C6HCl2N3O6 in C2, at 1.5 GPa by r2SCAN+D3(BJ) -> a 9.701 angstrom, b-axis lattice constant 7.805 angstrom, lattice constant c 5.956 angstrom, mass density 2.123 g cm⁻³, ⟨dNN⟩ 1.303 angstrom
Co5 Ni3 Pt2 in P3m1, trigonal, pressurized to 10 GPa by PBEsol -> a 2.546 angstrom, lattice constant c 19.95 angstrom, mass density 12.77 g cm⁻³, ⟨dNN⟩ 2.419 angstrom, minimum first-shell distance around Pt 2.546 angstrom, maximum first-shell Pt–neighbour separation r_max 2.623 angstrom
In1 Ni3 Pd3 Sn1 in Pm, monoclinic, +1% biaxial strain parallel to (010) by r2SCAN -> a 5.545 angstrom, b-axis lattice constant 4.355 angstrom, lattice constant c 5.569 angstrom, mass density 10.36 g cm⁻³, ⟨dNN⟩ 2.654 angstrom, minimum first-shell distance around In 2.688 angstrom
C5H8F4N2O in C2/c, monoclinic, +1.5% biaxial strain parallel to (001) by r2SCAN+D3(BJ) -> a 10.28 angstrom, b-axis lattice constant 10.68 angstrom, lattice constant c 6.700 angstrom, mass density 1.771 g cm⁻³, ⟨dNN⟩ 1.228 angstrom, minimum first-shell distance around N 1.409 angstrom; vs lab value: C5H8F4N2O (C2/c): a = 10.33, b = 10.607, c = 6.864 Å (93 K, on the paper's own axes)
Hf4Zr2FeAs2 in Amm2, -1% uniaxial strain along [010] by r2SCAN -> a 3.512 angstrom, b-axis lattice constant 12.82 angstrom, lattice constant c 7.515 angstrom, mass density 10.82 g cm⁻³, ⟨dNN⟩ 2.715 angstrom, minimum first-shell distance around Zr 2.555 angstrom
ordered Hg0.6Zn0.4S in R3m, rhombohedral by HSE06 -> a 4.035 angstrom, lattice constant c 50.05 angstrom, mass density 6.303 g cm⁻³, ⟨dNN⟩ 2.445 angstrom
Se8 V9 in P1, triclinic by r2SCAN -> a 6.700 angstrom, b-axis lattice constant 6.758 angstrom, lattice constant c 6.797 angstrom, mass density 6.291 g cm⁻³, ⟨dNN⟩ 2.477 angstrom, minimum first-shell distance around Se 2.417 angstrom
Ge11 Sn1 in C222, orthorhombic, -1.5% biaxial strain parallel to (010) by r2SCAN -> a 5.667 angstrom, b-axis lattice constant 17.43 angstrom, lattice constant c 5.667 angstrom, mass density 5.444 g cm⁻³, ⟨dNN⟩ 2.461 angstrom, minimum first-shell distance around Ge 2.447 angstrom